| formula | space group | case | theory | remark | result | experiment |
|---|---|---|---|---|---|---|
| monoclinic Ba₃Pd₂Cu₂ | C2/m | (010) face, 8.7 Å film | PBEsol | - | average DOS within approximately ±0.2 eV of the Fermi level 0.552 states/eV per atom | - |
| rhombohedral Ge₃Bi₂S₆ | R3m | neutral V_S center (site 1 of 6), 33-atom cell | rVV10 | - | average DOS within approximately ±0.4 eV of the Fermi level 0.258 states/eV per atom | - |
| orthorhombic SrCu₂O₂ | Fddd | Se_Cu center, 1 in 12 | r2SCAN | - | cell parameter a 7.908 Å; lattice parameter b 7.867 Å; avg. dopant–NN distance (2 neighbors) 2.121 Å | - |
| cubic SrIrSi | P2₁3 | - | PET-MAD-S 1.6 (machine-learned potential) | - | V/N 23 Å3/atom | - |
| SnGe | P21 | (001) surface, 15.1 Å film, hydrogen-capped | HSE06 | - | CBM depth below vacuum 4.1 eV | - |
| orthorhombic EuIrSn₂ | Cmcm | (010) face, 5.5 Å film | HSE06 | - | average DOS within approximately ±0.2 eV of the Fermi level 0.524 states/eV per atom; spin polarization around the Fermi energy 10.98 %; largest atomic spin magnetic moment 6.970 μ_B | - |
| trigonal ordered In₀.₆₂₅Ga₀.₃₇₅Se | P3m1 | Si_In center (site 5 of 5), 1 in 15 | r2SCAN+D4 | doubtful | total spin moment per cell 0.250 μ_B; largest atomic spin magnetic moment 0.040 μ_B | - |
| orthorhombic Y₅Rh₂Pd | Fmmm | neutral Pd_Rh center, 32-atom cell | r2SCAN+rVV10 | - | average DOS within approximately ±0.4 eV of the Fermi level 0.811 states/eV per atom | - |
| tetragonal MgY₃Pd₄ | P4/mmm | neutral Pd_Mg center, 32-atom cell | r2SCAN | - | average outward displacement of the defect's nearest neighbors 0.091 Å; largest displacement magnitude among host-lattice atoms 0.156 Å | - |
| LuAg4 | C2/m | - | HISS | - | average DOS within approximately ±0.4 eV of the Fermi level 0.245 states/eV per atom | - |
| YGaAl2 | P4/mmm | Zn substituting for Al, 1 in 16 | LDA (VWN) | - | average DOS within approximately ±0.4 eV of the Fermi level 0.346 states/eV per atom | - |
| orthorhombic AgCu₂AsSe₂S₂ | Fmm2 | - | r2SCAN | - | average nearest-neighbor distance around Se (CN = 4) 2.462 Å | - |
| h-YInO₃ | - | Cd_Y center (site 2 of 2), 1 in 6 | HLE17 | - | computed largest Eg near the Fermi energy 2.615 eV; computed HOMO-LUMO gap 0.000 eV | undoped YInO3 (P63cm): band gap 3.8 eV (powder, diffuse reflectance edge) |
| rhombohedral Ca₂RhZn₃ | R3̄m | neutral V_Zn center, 24-atom cell, from the pure elements | HSE06 | doubtful: it includes the strain energy of another functional's geometry | formation energy E_f 1.2 eV | - |
| tetragonal Sc₂V₂GeSi | P4mm | - | PBEsol | - | average DOS within approximately ±0.4 eV of the Fermi level 0.829 states/eV per atom; spin polarization around the Fermi energy 0.30 %; largest atomic spin magnetic moment 0.157 μ_B | - |
| monoclinic Y₂NiF₈ | C2/m | (110) face, 5.5 Å film | SOGGA | - | largest atomic spin magnetic moment 1.686 μ_B | - |
| MoAl5 | R-3c | - | HISS | - | average DOS within approximately ±0.4 eV of the Fermi level 0.198 states/eV per atom | - |
| Ga2AlSb3 | Pmm2 | In substituting for Ga (site 2 of 3), 1 in 8 | r2SCAN | - | cell parameter a 4.377 Å; lattice parameter b 13.12 Å; unit-cell parameter c 6.172 Å; avg. dopant–NN distance (4 neighbors) 2.793 Å; relative variation of the volume per atom 1.727 % | - |
| orthorhombic ordered Mg₀.₅Cd₀.₅S | Pmc2₁ | - | TASK | - | computed Eg 4.0 eV | - |
| antiperovskite Cr3GaN | Pm-3m | - | mBEEF | - | average DOS within approximately ±0.4 eV of the Fermi level 0.856 states/eV per atom | - |
| tetragonal PtPd₂Al | I4/mcm | (101) face, 8.9 Å film | HSE06 | - | average DOS within approximately ±0.2 eV of the Fermi level 0.389 states/eV per atom | - |
| Zr3Mn8Ga | P3m1 | neutral Zr vacancy (next to 1 Ga, 12 Mn and 3 Zr), 36-atom cell | HISS | doubtful | total spin moment per cell 73.22 μ_B | - |
| Ca3Ni2Ga4 | C2/m | (010) surface, 4.3 Å film | HSE06 | - | computed Eg 0.0 eV | - |
| tetragonal HfCuAl₂ | P4/mmm | neutral V_Hf center, 32-atom cell, from the pure elements | SG4 | doubtful: it includes the strain energy of another functional's geometry | formation energy E_f 2.7 eV | - |